Calculated properties

| compound | space group | case | expt. | method | remark | mean atomic volume [Å^3/atom] |
|---|---|---|---|---|---|---|
| Mo6B2Ge | P312 | - | - | DFT-LDA | - | 14.5 |
| Sn<sub>3</sub>Ag<sub>2</sub>Ba | P6/mmm, no. 191 | - | - | BLYP | - | 30.6 |
| VO | P4/nmm, no. 129 | - | VO (Fm-3m): volume = 8.57 Å³/atom (diffraction) | MS-PBEl | - | 9.0 |
| Al<sub>2</sub>Ga<sub>2</sub>B<sub>3</sub>P<sub>7</sub> | I-4m2, no. 119 | - | - | r2SCAN+D3(BJ)-ATM | - | 16.2 |
| Rh<sub>4</sub>NbSc | F-43m, no. 216 | - | - | DFT (PBEsol) | - | 15.5 |
| Al<sub>6</sub>RhRu<sub>5</sub> | P4/mmm, no. 123 | - | - | PET-OMat-S (machine-learned potential) | - | 13.6 |
| InCuHf | P6<sub>3</sub>mc, no. 186 | - | - | r2SCAN+SOC | - | 18.5 |
| Ba2CrNbSO5 | I4mm | - | - | DFT (PBEsol) | not the ground state | 14.3 |
| Cu<sub>4</sub>NiIr | P4/mmm, no. 123 | - | - | DFT-LDA | - | 11.4 |
| BiLi<sub>2</sub>K | Pmmn, no. 59 | - | - | PBEsol+D3 | - | 27.2 |
| 2H-WSe<sub>2</sub> | - | under biaxial strain of +0.75% in the (0001) plane | unstrained WSe2 (P63/mmc): volume = 20.15 Å³/atom (diffraction) | PET-OMat-S+D3(BJ) (machine-learned potential) | - | 20.2 |
| Ca2AuO2Br | R-3m | - | - | PET-MAD-S 1.6 (machine-learned potential) | - | 19.9 |
| GaCaSr<sub>2</sub>N<sub>3</sub> | P4/mmm, no. 123 | - | - | r2SCAN0 | - | 18.4 |
| ordered Sn<sub>0.25</sub>Ge<sub>0.25</sub>Si<sub>0.5</sub>O<sub>2</sub> | Cmm2, no. 35 | - | - | PET-MAD-S 1.6 (machine-learned potential) | - | 9.2 |
| Al<sub>3</sub>NiW<sub>2</sub> | R-3m, no. 166 | - | - | DFT (r2SCAN) | - | 13.6 |
| NbGaPb<sub>2</sub>O<sub>6</sub> | I4/m, no. 87 | - | - | DFT (PBEsol) | - | 12.4 |
| monoclinic Ga<sub>2</sub>O<sub>3</sub> | - | under biaxial strain of -1% in the (001) plane | unstrained Ga2O3 (C2/m): volume = 10.44 Å³/atom (273 K, diffraction) | DFT-LDA | - | 10.3 |
| AlGaIn4NP5 | #8 | - | - | r2SCAN0 | - | 21.7 |
| PbAlRe | P4/nmm, no. 129 | - | - | PET-OMAD-S (machine-learned potential) | - | 18.7 |
| rock-salt BaO | Fm-3m, no. 225 | - | - | DFT-LDA | - | 20.4 |
| TlCuI<sub>4</sub> | I-4, no. 82 | - | - | PET-OMat-S+D3(BJ) (machine-learned potential) | - | 36.8 |
| Zn3CdO4 | Pmmm | - | - | DFT (r2SCAN) | - | 10.6 |
| Sc4InGa | Amm2 | - | - | hybrid DFT (HSE06) | - | 21.9 |
| Pt<sub>3</sub>NiTa<sub>6</sub> | Amm2, no. 38 | - | - | HSE12s | - | 16.5 |
| ZnBa<sub>3</sub>O<sub>4</sub> | Cmmm, no. 65 | - | - | DFT-LDA | - | 18.3 |
| Sn<sub>8</sub>CoFe<sub>3</sub> | P422, no. 89 | - | - | DFT (PBEsol) | doubtful | 18.1 |
| Nb3Mo2WB6 | C2 | - | - | HISS | - | 10.6 |
| PbHgMg<sub>2</sub> | Fm-3m, no. 225 | - | - | vdW-DF2 | - | 26.2 |
| MgZnSe2 | R-3m | - | - | r2SCAN+D3(BJ) | - | 19.3 |
| LaMg<sub>3</sub> | Fm-3m, no. 225 | - | volume = 26.29 Å³/atom (diffraction) | DFT (r2SCAN) | - | 26.4 |
| ordered AgBTe<sub>0.5</sub>SSe<sub>0.5</sub> | C2, no. 5 | under biaxial strain of +2.4% in the (001) plane | - | PET-OMAD-S (machine-learned potential) | - | 18.3 |
| BeCdSSe | P3m1, no. 156 | - | - | MS-B86bl | - | 21.5 |